Computed values

According to PBEsol, TiPdSi2 (Pmc21) (-3.6% uniaxial strain along [001]) has a V/N of 14.3 Å³/atom.
According to r2SCAN, Li3Mn6O13 (C2/m) has a net magnetic moment μ of 0.86 Bohr magnetons per atom.
At the LDA level, Ni6GaSi (P4/mmm) (-1% strain applied along the [110] axis) shows an avg. transverse strain εT of 0.308 %.
According to rVV10, GaAlPSb (P3m1) (remark: without LO-TO splitting) has a highest phonon wavenumber at q = 0 (without LO–TO splitting) of 400 cm^-1.
At the PBE level, rock-salt columbium carbide (in the NbN lattice) shows a mean density of states in a window of roughly ±0.2 eV centred on EF of 0.353 states/eV per atom and a Fermi-surface average of vF of 8.318 10⁵ m/s.
At the GFN1-xTB (tight binding) level, HfTi3O8 (P2/m) (-1% biaxial strain parallel to (100)) shows a V/N of 9.7 Å³/atom.
According to PBEsol, HgGaTe2 (R-3m) has a calculated VBM–CBM gap of 0.00 eV.
According to MACE-MPA-0 (machine-learned potential), CoAu2Ag (Pmm2) has a V/N of 16.5 Å³/atom.
At the RPBE level, Pb2ZrHfO6 (P4mm) shows a hole effective mass mh* harmonically averaged over directions of 0.646 m_0.
At the revTPSS level, Hf4C3N (Pm-3m) shows a calculated VBM–CBM gap of 0.00 eV.
According to r2SCAN, BaCaTi2O6 (P4/mmm) (-1.6% uniaxial strain along [110]) has a calculated minimum vertical band gap of 2.476 eV.
According to PBE, PtNi (R-3m) has a mean density of states in a window of roughly ±0.2 eV centred on EF of 1.481 states/eV per atom, a Fermi-surface average of vF of 3.237 10⁵ m/s, a spin polarisation of the electronic states near the Fermi level of -66.61 % and a maximum site-projected spin moment of 0.794 μ_B. In experiments on Ni0.5Pt0.5 (alloy, Fm-3m), the ordered moment is 0.28 μB (for Ni, magnetic diffuse neutron scattering).
According to r2SCAN, Al6N5P (Cm) (-3% biaxial strain in the (001) plane) (remark: doubtful) has a hole effective mass mh* harmonically averaged over directions of 0.365 m_0.
At the WC level, CoPd (P-6m2) shows a calculated VBM–CBM gap of 0.00 eV. In experiments on Pd0.5Co0.5 (alloy), the band gap is 0 eV (metallic, no gap).
According to PBEsol, RuNi (R-3m) (+3% equibiaxial strain in (0001), other strain components zero) has a mean density of states in a window of roughly ±0.2 eV centred on EF of 1.454 states/eV per atom, a Fermi-surface average of vF of 3.486 10⁵ m/s, a strain energy Es of 42.93 meV/atom and a half-trace of the in-plane stress tensor (compression negative) of 17.83 GPa.
At the PBE level, SnSi7C8 (P3m1) shows a lowest optical-branch frequency at the BZ center (negative for an imaginary mode) of 78.93 cm^-1, a mean electronic dielectric constant ε∞ of 7.488, a long-wavelength index of refraction (isotropic average) of 2.736 and a Δn (ne − no) of 0.090.